DFT results

Q: What does r²SCAN give for a gallium dopant on a silicon site in orthorhombic ordered Sn0.5Si0.5 (Pmma) (doped with 12.5% gallium)?
A: The computed E_LUMO − E_HOMO is 0.000 eV.

Q: What does PBEsol give for the (001) surface of NaCl-type silver monochloride (5.4-Å-thick slab)?
A: The mean nearest-neighbour (NN) spacing is 2.662 Å, the distance between the top and bottom atomic planes of the slab is 3.003 Å and the minimum distance between any two atoms is 2.662 Å.

Task: estimate the r2SCAN+D3(BJ)-ATM result for the (11-20) surface of trigonal ordered ZnS0.75Se0.25 (P3m1) (9.6-Å-thick slab).
Answer: computed bandgap 2.9 eV

Task: estimate the LDA result for monoclinic RbBSe3 (P21/c).
Answer: computed bandgap 1.3 eV

Q: What does PBE give for the (11-20) surface of MgZnSSe (P3m1) (8.1 Å film)?
A: The mean nearest-neighbour (NN) spacing is 2.372 Å, the distance between the top and bottom atomic planes of the slab is 6.467 Å and the minimum distance between any two atoms is 2.264 Å.

In experiments on NbC (Fm-3m), the mean surface energy is 2.35 J/m².
Q: What does r²SCAN give for the (110) surface of rock-salt columbium carbide (7.9-Å-thick slab)?
A: The γ_surf is 3.3 J/m2.

Task: estimate the LDA result for the (010) surface of monoclinic Hf2V2CN3 (C2/m) (7.7-Å-thick slab) (remark: doubtful: it includes the strain energy of another functional's geometry).
Answer: γ_surf 3.2 J/m2

Task: estimate the PBE result for the (11-20) surface of trigonal YScAlN3 (P3m1) (8.0-Å-thick slab).
Answer: computed bandgap 0.7 eV

In experiments on Nb (Im-3m), the volume is 17.98 Å³/atom (diffraction).
Q: What does PBEsol give for Nb (columbium)?
A: The cell volume per atom is 17 Å³/atom.

Task: estimate the PET-MAD-S 1.6 (machine-learned potential) result for GeScSbS4 (F222).
Answer: cell volume per atom 22 Å³/atom

Task: estimate the PBE result for a 2D form of LiOH (anhydrous lithium hydroxide).
Answer: CBM depth below vacuum 1.2 eV

Q: What does PBE+D3(BJ) give for a 2D form of monoclinic ordered HfS1.5Se0.5 (Cm) (2 monolayers)?
A: The ionization energy is 6.0 eV.

Q: What does PBEsol give for L21 Ni2MgSn?
A: The average DOS within approximately ±0.2 eV of the Fermi level is 0.492 states/eV per atom and the ⟨vF⟩ is 6.572 10⁵ m/s.

Task: estimate the SevenNet-l3i5 (machine-learned potential) result for the (11-20) surface of rhombohedral ordered PbS0.75Se0.25 (R-3m) (4.3-Å-thick slab).
Answer: γ_surf 0.2 J/m2

Task: estimate the PBE result for the (100) surface of orthorhombic TaV (Cmmm) (8.0-Å-thick slab).
Answer: average DOS within approximately ±0.2 eV of the Fermi level 1.140 states/eV per atom

Task: estimate the PET-MAD-S 1.6 (machine-learned potential) result for a neutral selenium-on-sulfur antisite defect in trigonal ordered HfS0.5SeTe0.5 (P3m1) (24-atom supercell, referenced to the pure elements) (remark: doubtful: it includes the strain energy of another functional's geometry).
Answer: ΔEf 0.3 eV